[SCAN] BaBiS2Br in No. 107: average DOS within approximately ±0.2 eV of the Fermi level = 0.213 states/eV per atom
[HSE06@PBE] CuPt-type InGaP2, ε_biax = -1% in the (0001) plane: calculated smallest direct gap = 1.314 eV; vs experiment: unstrained Ga0.5In0.5P (CuPt-ordered, R3m): band gap = 1.85 eV (298 K, ordered alloy, smallest gap observed)
[PET-OMat-S (machine-learned potential)] Ge11C in No. 156, ε_biax = +1.6% in the (0001) plane: average volume per atom = 23 A^3/atom
[MACE-MPA-0 (machine-learned potential)] Mo2Pt in R32: frequency of the lowest Γ-point optical mode (negative values denote imaginary frequencies) = 89.42 1/cm
[MACE-MPA-0 (machine-learned potential)] Y2ZrO5 in No. 62, ε_[001] = +3%, uniaxial: average volume per atom = 15 A^3/atom
[PET-OMat-S (machine-learned potential)] GaP (gallium monophosphide), 2D sheet (remark: without LO-TO splitting): highest optical phonon frequency at Γ = 426 1/cm
[TPSS] RuNiAl2 in Cmmm, P4/mmm order with 67% unlike pairs: average volume per atom = 13 A^3/atom
[PBEsol] GaAlPAs in No. 156, ε_biax = -0.5% in the (0001) plane: lattice parameter a = 3.905 angstrom, lattice parameter c = 12.93 angstrom, mass per unit volume = 3.939 g/cm^3, mean nearest-neighbor separation = 2.390 angstrom, distance from gallium to the closest atom in its first coordination shell = 2.365 angstrom, maximum first-shell bond length around gallium = 2.449 angstrom
[PBE+D3] Si2CO6 in No. 5, ε_[010] = +1.2%, uniaxial: mh* (harmonic average over directions) = 2.688 m₀
[PBEsol] LaPt2GeSi in No. 25, ε_biax = +3% in the (100) plane: average DOS within approximately ±0.2 eV of the Fermi level = 0.557 states/eV per atom, strain-induced change in total energy = 22.68 meV/atom, average in-plane normal stress (+ tensile, − compressive) = 6.168 GPa
[PBEsol] B2 aluminium antimonide: mass per unit volume = 5.696 g/cm^3, mean nearest-neighbor separation = 3.043 angstrom, lattice parameter a = 3.513 angstrom, mean distance between the aluminum site and the 8 closest atoms = 3.043 angstrom; vs experiment: AlSb (F-43m): density = 4.26 g/cm³ (300 K)
[optB88-vdW] LiMgBi in No. 129 (remark: without LO-TO splitting): highest optical phonon frequency at Γ = 341 1/cm
[PBE+D3(BJ)] CuI (copper monoiodide) in No. 156: average volume per atom = 26 A^3/atom; vs experiment: CuI (F-43m): volume = 29.08 Å³/atom (diffraction)
[LDA+U] BaAl2HfO6 in No. 155: calculated smallest direct gap = 3.192 eV
[MACE-MPA-0 (machine-learned potential)] MgCd2ZnSe4 in No. 6 (remark: without LO-TO splitting): highest optical phonon frequency at Γ = 250 1/cm
[PBEsol] LaBiTi2O6 in P4/mmm: mass per unit volume = 7.403 g/cm^3, mean nearest-neighbor separation = 2.115 angstrom, lattice parameter a = 3.906 angstrom, lattice parameter c = 7.933 angstrom, mean distance between the titanium site and the 6 closest atoms = 1.966 angstrom
[PBEsol] Zn3Pt3Si2 in No. 47: average volume per atom = 14 A^3/atom
[PBEsol] AuCuSn2 in No. 164, ε_[0001] = +3.6%, uniaxial: average DOS within approximately ±0.2 eV of the Fermi level = 0.336 states/eV per atom, mean carrier speed at the Fermi energy = 11.23 10⁵ m/s, strain-induced change in total energy = 9.633 meV/atom
[PET-MAD-S 1.6 (machine-learned potential)] TlGaPAs in No. 25, ε_[001] = -1%, uniaxial: frequency of the lowest Γ-point optical mode (negative values denote imaginary frequencies) = 51.29 1/cm
[r2SCAN] ZrTl in No. 129: calculated E_gap = 0.0 eV
[r2SCAN] AuAlS2 in No. 164: calculated smallest direct gap = 1.623 eV
[PBEsol] PtCu4Al2 in R3m, +0.8% uniaxial strain along [0001]: lattice parameter a = 2.698 angstrom, lattice parameter c = 44.00 angstrom, mass per unit volume = 9.039 g/cm^3, mean nearest-neighbor separation = 2.546 angstrom, distance from platinum to the closest atom in its first coordination shell = 2.646 angstrom, maximum first-shell bond length around platinum = 2.698 angstrom
[r2SCAN] Ru2PtPd2Ni3 in No. 25: average volume per atom = 13 A^3/atom
[PBEsol] Ru2HgSi in P4/mmm, +1.2% uniaxial strain along [110]: lattice parameter a = 2.936 angstrom, lattice parameter c = 6.753 angstrom, mass per unit volume = 12.29 g/cm^3, mean nearest-neighbor separation = 2.571 angstrom, distance from silicon to the closest atom in its first coordination shell = 2.466 angstrom, maximum first-shell bond length around silicon = 2.493 angstrom